{"formula": "hexagonal Cu72Si23Sb", "sg": "P-6m2", "case": "NSP calculation", "xc": "DFT (r2SCAN)", "crystallographic density D_x [g cm⁻³]": 7.86, "cohesive energy (E_coh) [eV/atom]": 4.11, "density of states at the Fermi level [per eV per atom]": 0.266}
{"formula": "ScPtSi", "sg": "Pnma", "case": "(101) surface", "xc": "DFT (r2SCAN)", "E_ads(O) from r2SCAN [eV]": -1.986}
{"formula": "orthorhombic La3Ni4P4 (017) surface", "sg": "Immm", "xc": "the study of adsorption in HSE06 (starting from r²SCAN's structures)", "ΔE_ads(COOH) at the HSE06 level [eV]": -2.43, "COOH adsorption energy minus HCOO adsorption energy with the HSE06 hybrid functional [eV]": 0.554, "ΔE_ads(HCOO) at the HSE06 level [eV]": -2.99}
{"formula": "rhombohedral Sc2RuZn3 (01-12) surface", "sg": "R-3m", "xc": "DFT (r2SCAN)", "WF [eV]": 3.68}
{"formula": "CaMo16O44", "sg": "R-3", "xc": "DFT (r2SCAN)", "atomic volume [Å3/atom]": 15.2}
{"formula": "tetragonal Ag2CuSbS4", "sg": "I-42m", "xc": "r²SCAN+rVV10", "K_0 [GPa]": 65}
{"formula": "Ca4PtZn3", "sg": "Pmm2", "xc": "DFT (r2SCAN)", "E_form [eV/atom]": -0.48}
{"formula": "triclinic Na2Ni7O14", "sg": "P-1", "xc": "r²SCAN+U", "E_form [eV/atom]": -0.98}
{"formula": "orthorhombic Sr2Pd", "sg": "Pnma", "xc": "DFT (r2SCAN)", "atomic volume [Å3/atom]": 32.7}
{"formula": "RbTb2Ag3Te5", "sg": "Cmcm", "xc": "r²SCAN+rVV10", "atomic volume [Å3/atom]": 30.2, "experiment": "volume = 30.29 Å³/atom (293 K, diffraction)"}
{"formula": "orthorhombic Ti5Ge4 (031) surface", "sg": "Pnma", "xc": "DFT (r2SCAN)", "WF [eV]": 4.20}
{"formula": "tetragonal SrIr4Ge6", "sg": "I-42m", "xc": "DFT (r2SCAN)", "E_form [eV/atom]": -0.47}
{"formula": "K2Zn2O3", "sg": "P21/c", "xc": "DFT (r2SCAN)", "magnetic moment per atom [μ_B/atom]": 0.00}
{"formula": "monoclinic Cs4ZrTe4", "sg": "C2/c", "xc": "DFT (r2SCAN)", "calculated direct gap E_g^dir [eV]": 2.60}
{"formula": "rutile titanium(IV) oxide", "case": "point defect F_i", "xc": "DFT (r2SCAN)", "remark": "with the framework broken", "binding energy for single-F insertion [eV]": -1.27}
{"formula": "orthorhombic TaNb2W2", "sg": "Cmcm", "xc": "DFT (r2SCAN)", "shear modulus [GPa]": 57, "Young's modulus E [GPa]": 158}